| formula | space group | system | functional | calculated lowest direct band-gap energy E_dir [eV] | expt. |
|---|---|---|---|---|---|
| H-lanthanum borate | P2_1/m | - | HSE06+D3(BJ) | 6.537 | - |
| alpha-cristobalite silica | P4_12_12 | - | DFT-PBE | 5.534 | SiO2 (P42/mnm): optical gap = 8.75 eV (single crystal, 290 K, optical absorption threshold) |
| rhombohedral InAlPAs | R3m | (11-20) facet, thickness t = 8.2 Å | HSE06@PBE | 2.068 | - |
| zinc blende tin carbide | F-43m | (1 1 0) facet, H-capped slab of thickness 5.4 Å | DFT-PBEsol | 2.602 | - |
| tetragonal zirconia (ZrO2) | P4_2/nmc | - | HSE06@PBE | 6.172 | ZrO2 (tetragonal, P42/nmc): smallest direct gap = 5.87 eV (film, nanostructure, 5 nm layers in Al2O3 nanolaminate, Al2O3 absorption subtracted, optical transmission and reflection) |
| TiSnO4 | I-4m2 | (100) surface, 5.7 Å film | HSE03 | 3.748 | - |
| hexagonal tungsten disulfide (WS2) | P6_3/mmc | 2D form, 2-layer-thick film | DFT-HSE06 | 2.388 | bulk WS2 (P63/mmc): smallest direct gap = 1.97 eV (spectroscopic ellipsometry) |
| trigonal Si2CGe | P3m1 | (11-20) facet, thickness t = 3.4 Å | DFT-PBEsol | 0.642 | - |
| monoclinic W4S3O5 | Cm | - | HSEsol | 2.010 | - |
| monoclinic rubidium indium bromide (RbInBr4) | P2_1/c | (0 1 0) facet, thickness t = 3.6 Å | HSE06@PBE | 3.672 | - |
| trigonal magnesium cadmium sulfide (MgCdS2) | P3m1 | - | HSE06@PBE | 3.095 | - |
| ScInN2 | I41/amd | (001) surface, 6.8 Å film | WC | 0.729 | - |